Computed values

Compound, Space group, expt., Method, Atomic volume [Å^3/atom]
Pd6CuSb, "C2/m, #12", -, DFT (r2SCAN), 15.2
Rb2CaSi4O10, P-1, -, DFT (r2SCAN), 16.0
Sr2ZnGa4Ge3, "P-4m2, #115", -, DFT (r2SCAN), 21.4
K2LiNbO4, "C2/m, #12", -, DFT (r2SCAN), 16.8
C26H37ClO6SSi, "P1, #1", -, r2SCAN+rVV10, 9.1
Na5H29I2O24, "P-1, #2", -, r2SCAN+rVV10, 9.4
La3Ir2, "R-3c, #167", -, DFT (r2SCAN), 30.0
YZrGe, "P4/nmm, #129", -, DFT (r2SCAN), 23.2
SrY2PtO5, "P4/mbm, #127", -, DFT (r2SCAN), 13.6
CaAl4S7, "Pmn21, #31", -, DFT (r2SCAN), 23.3
PdIn3, Cmcm, -, DFT (r2SCAN), 21.7
Fe3IrPt6, "P21/m, #11", -, DFT (r2SCAN), 14.5
Fr2RbIrF6, "Fm-3m, #225", -, DFT (r2SCAN), 20.5
TmMn2Ge2, "I4/mmm, #139", -, DFT (r2SCAN), 17.6
Rb5P3O10, C2/c, -, DFT (r2SCAN), 18.7
Na2MoF6, "P42/mnm, #136", -, r2SCAN+U, 14.1
Ba2PdCl6, "P21/c, #14", -, r2SCAN+rVV10, 27.8
FrNi2Se3, R-3m, -, r2SCAN+rVV10, 25.5
RuBi4, "P4/nbm, #125", -, r2SCAN+rVV10, 26.5
Mg3Ir, P63cm, Mg3Ir (P63/mmc): volume = 18.43 Å³/atom (diffraction), DFT (r2SCAN), 18.3
NaAg2ZnBr6, "C2/c, #15", -, r2SCAN+rVV10, 27.6
W2MoTe2Se4, "P3m1, #156", -, r2SCAN+rVV10, 22.9
Cr2O3, R-3, Cr2O3 (R-3c): volume = 9.65 Å³/atom (diffraction), r2SCAN+U, 10.3
FrTcF6, "R-3m, #166", -, DFT (r2SCAN), 19.5
CoCuSn4, "P4/mmm, #123", -, DFT (r2SCAN), 20.7
La2PdGe, "Amm2, #38", -, DFT (r2SCAN), 26.8
TlPuO4, P21/c, -, DFT (r2SCAN), 16.8
Sc2Rh5InSi2, "P4/mbm, #127", -, DFT (r2SCAN), 15.6
Rb2Li2PuO4, "C2/m, #12", -, r2SCAN+U, 15.1
Rb3MnBr5, "I4/mcm, #140", -, r2SCAN+U+rVV10, 34.5
C7H11CuI2N2, "C2/m, #12", "volume = 12.62 Å³/atom (296 K, diffraction)", r2SCAN+rVV10, 11.6
TmCdInCl6, "P-31c, #163", -, r2SCAN+rVV10, 29.6